First-principles data

In the lab, KW3Cl9 (P-31m) shows a volume of 24.47 Å³/atom (293 K, diffraction). Within r2SCAN+U, KW3Cl9 (space group P-31m) is found to have a volume of 25.9 Å³/atom.

Within r2SCAN shifted to the HSE06 gap + spin-orbit coupling, orthorhombic thallium indium iodide (TlInI2) (space group Amm2) is found to have a refractive index at long wavelengths of 2.80, an electronic permittivity of 7.84, a refractive index at 589 nm of 3.39, a birefringence at long wavelengths of 0.143, a birefringence at 589 nm of 0.334 and an onset of direct absorption at 1 per μm of 1.84 eV.

monoclinic lithium terbium bismuth sulfide (Li3TbBi2S6) (space group C2/m) was studied in r²SCAN, where its hole mass (at 10° from a) equals 0.24 m_e, its hole mass (at 10° from the normal to the ab plane) equals 0.91 m_e and its hole mass (along b) equals 1.2 m_e.

Within r2SCAN+rVV10, tetragonal cesium calcium ytterbium arsenide (Cs2CaYbAs2) (space group P-4m2) is found to have a field gradient Vzz (Cs) of -2.84 ×10²¹ V/m², a field gradient's asymmetry (Cs) of 0.12, a quadrupole coupling size (Cs) of 0.235 MHz, a highest NQR line (Cs) of 0.050 MHz, a field gradient Vzz (Ca) of 2.40 ×10²¹ V/m² and a field gradient's asymmetry (Ca) of 0.00.

Within r2SCAN+rVV10, monoclinic rubidium neodymium terbium sulfide (Rb3Nd2TbS6) (space group C2/m) is found to have a mean Bader charge (Rb) of 0.80 e, a mean Bader charge (Nd) of 1.96 e, a mean Bader charge (Tb) of 1.97 e and a mean Bader charge (S) of -1.38 e.

monoclinic thallium protactinium fluoride (Tl3PaF7) (space group Cm) was studied in r²SCAN, where its site moments (Pa) equals 0.76 μB.

Within r²SCAN, orthorhombic intermetallic Y2RhSn4 (space group Amm2) is found to have an absorption of a small sphere in water (400 to 700 nm) of 14 μm²/μm³ and an absorption of a small sphere in water (700 to 1350 nm) of 6.3 μm²/μm³.

monoclinic barium strontium rhodium oxide (Ba2SrRhO6) (space group C2/m) was studied in r²SCAN, where its Curie Weiss temperature equals -143 K.

trigonal barium zinc molybdenum oxide (BaZnMo2O8) (space group P-3m1) was studied in r²SCAN, where its mean Bader basin volume (Ba) equals 24.6 Å³, its mean Bader basin volume (Zn) equals 8.5 Å³, its mean Bader basin volume (Mo) equals 11.3 Å³ and its mean Bader basin volume (O) equals 17.5 Å³.

tetragonal intermetallic VCoIr2 (space group P4/mmm) was studied in r²SCAN, where its absorption of a small sphere in water (400 to 700 nm) equals 6.7 μm²/μm³ and its absorption of a small sphere in water (700 to 1350 nm) equals 2.2 μm²/μm³.

trigonal cesium silver manganese bromide (Cs3AgMn2Br9) (space group P-3m1) was studied in r²SCAN, where its Curie temperature equals 316 K, its mean field temperature equals 403 K, its Curie Weiss temperature equals 403 K and its magnon bandwidth equals 68 meV.

Within r²SCAN, tetragonal CuO4S (space group P-42c) is found to have an electron mass (in the ab plane) of 6.4 m_e and an electron mass (along c) of 4.4 m_e.

Within r²SCAN, monoclinic K2Cu5(OH)4Cl8·2H2O (space group Pc) is found to have a bulk over shear modulus of 2.19, a longitudinal sound speed of 3.63 km/s, a transverse sound speed of 1.94 km/s, a mean sound speed of 2.16 km/s, a Debye temperature of 259 K and a minimum lattice thermal conductivity of 0.68 W/(m K).

Within r²SCAN, tetragonal intermetallic Ca9Al4 (space group I4/m) is found to have a net magnetic moment of 0.00 μB/atom.

Within r2SCAN shifted to the HSE06 gap, tetragonal GeNa4S4 (space group P-42_1c) is found to have a refractive index at long wavelengths of 1.98, an electronic permittivity of 3.90, a refractive index at 589 nm of 2.05, a birefringence at long wavelengths of 0.010, a birefringence at 589 nm of 0.010 and a Abbe number of 19.

trigonal intermetallic Li3YBi2 (space group P-3m1) was studied in r²SCAN, where its interband onset equals 1.07 eV, its sunlight absorbed by an opaque piece equals 57 %, its daylight through a 10 nm film equals 30 %, its width of hyperbolic range equals 0.00 eV and its mean interband ε2 from 800 to 2500 nm equals 2.8.